{"formula": "Ni4AgCu", "sg": "Amm2", "xc": "PBEsol", "volume [Å³ per atom]": 12}
{"formula": "Ta-W compound TaW7", "sg": "No. 123", "xc": "PET-MAD-S 1.6 (machine-learned potential)", "volume [Å³ per atom]": 16}
{"formula": "ruthenium oxide (RuO2)", "sg": "No. 136", "experiment": "volume 10.45 Å³/atom (diffraction)", "xc": "PET-OMAD-S (machine-learned potential)", "volume [Å³ per atom]": 10}
{"formula": "Au2CuSn4", "sg": "C2/m", "case": "at 1 GPa", "xc": "r2SCAN", "volume [Å³ per atom]": 22}
{"formula": "BiAsSe2Te", "sg": "R-3m", "xc": "rev-vdW-DF2", "volume [Å³ per atom]": 28}
{"formula": "ordered Hf2Fe2AuRhAl0.5In1.5", "sg": "No. 42", "xc": "HSE06", "remark": "doubtful", "volume [Å³ per atom]": 17}
{"formula": "Sr6Pt2Au", "sg": "P-31m", "xc": "MS-PBEl", "volume [Å³ per atom]": 40}
{"formula": "MgZnHfO4", "sg": "Cm", "xc": "MACE-MPA-0+D3(BJ) (machine-learned potential)", "volume [Å³ per atom]": 13}
{"formula": "LaTiNi2Ge2", "sg": "P-3m1", "xc": "SevenNet-l3i5 (machine-learned potential)", "volume [Å³ per atom]": 17}
{"formula": "ZrICl", "sg": "No. 12", "xc": "HSE06+D3", "volume [Å³ per atom]": 27}
{"formula": "lead molybdenum oxide (PbMoO4)", "sg": "No. 88", "case": "at a pressure of 16 GPa", "experiment": "PbMoO4 (I41/a) at ambient pressure: volume 14.90 Å³/atom (diffraction)", "xc": "LDA", "volume [Å³ per atom]": 12}
{"formula": "Pb2HgSeTe2", "sg": "No. 139", "xc": "r2SCAN", "volume [Å³ per atom]": 32}
{"formula": "Sc-Ti-Cu compound ScTiCu", "sg": "No. 189", "xc": "PET-OMat-S (machine-learned potential)", "volume [Å³ per atom]": 18}
{"formula": "In-Pd-Sn-Pb compound In4Pd6SnPb", "sg": "No. 12", "case": "(100) in-plane biaxial strain of -0.5%", "xc": "r2SCAN", "volume [Å³ per atom]": 18}
{"formula": "CsHgSbCl6", "sg": "No. 149", "xc": "SCAN", "volume [Å³ per atom]": 36}
{"formula": "Ag-Ni-In compound Ag12NiIn3", "sg": "No. 123", "case": "uniaxial strain ε = -2.4% along [001]", "xc": "PBEsol", "volume [Å³ per atom]": 17}
{"formula": "NaHCl2", "sg": "Pnnm", "case": "+3% uniaxial strain along [010]", "xc": "HSE06", "volume [Å³ per atom]": 22}
{"formula": "Pb4SnS3Se2", "sg": "I4/mmm", "case": "+2.4% biaxial strain in the (110) plane", "xc": "r2SCAN", "volume [Å³ per atom]": 29}
{"formula": "C2H6Zn", "sg": "P21/c", "case": "at 4 GPa", "xc": "r²SCAN+D4", "volume [Å³ per atom]": 8}
{"formula": "V-Mn-Co-Ga compound VMnCo4Ga2", "sg": "No. 166", "case": "(0001) in-plane biaxial strain of +1.5%", "xc": "PBEsol", "volume [Å³ per atom]": 12}
{"formula": "Sc4RuCu2Zn", "sg": "R-3m", "xc": "HSE06", "volume [Å³ per atom]": 17}
{"formula": "Fe-Ni compound Fe7Ni2", "sg": "No. 164", "case": "(0001) in-plane biaxial strain of +3.6%", "xc": "rVV10", "volume [Å³ per atom]": 12}
{"formula": "magnesium tin oxide (Mg4SnO5)", "sg": "No. 79", "xc": "PBEsol", "volume [Å³ per atom]": 11}
{"formula": "Sc-Rh-Zn-In compound Sc2Rh4ZnIn", "sg": "No. 166", "xc": "r2SCAN", "volume [Å³ per atom]": 16}
{"formula": "MgZn5Se2Te4", "sg": "P3m1", "xc": "PET-OMat-S (machine-learned potential)", "volume [Å³ per atom]": 28}
{"formula": "strontium manganese oxide (Sr2MnO3)", "sg": "No. 15", "case": "(001) in-plane biaxial strain of -2%", "xc": "PBEsol", "remark": "not the ground state", "volume [Å³ per atom]": 15}
{"formula": "orthorhombic tridymite (SiO2)", "sg": "No. 20", "case": "(010) in-plane biaxial strain of +0.8%", "experiment": "unstrained SiO2 (C2221): volume 15.08 Å³/atom (diffraction)", "xc": "PBEsol", "volume [Å³ per atom]": 15}
{"formula": "zinc mercury sulfide (Zn2HgS3)", "sg": "No. 1", "xc": "PBEsol", "volume [Å³ per atom]": 19}
{"formula": "AgIn2Bi", "sg": "R3m", "xc": "SevenNet-0 (machine-learned potential)", "volume [Å³ per atom]": 28}
{"formula": "ruthenium nickel silicide (Ru5Ni2Si4)", "sg": "No. 156", "xc": "PET-OMat-S (machine-learned potential)", "volume [Å³ per atom]": 13}
{"formula": "ZrVCu2Ge4", "sg": "P4mm", "xc": "PBEsol", "volume [Å³ per atom]": 15}
{"formula": "triclinic CuWO4", "case": "(001) in-plane biaxial strain of +2.4%", "experiment": "unstrained CuWO4 (P-1): volume 11.02 Å³/atom (diffraction)", "xc": "PBEsol", "volume [Å³ per atom]": 11}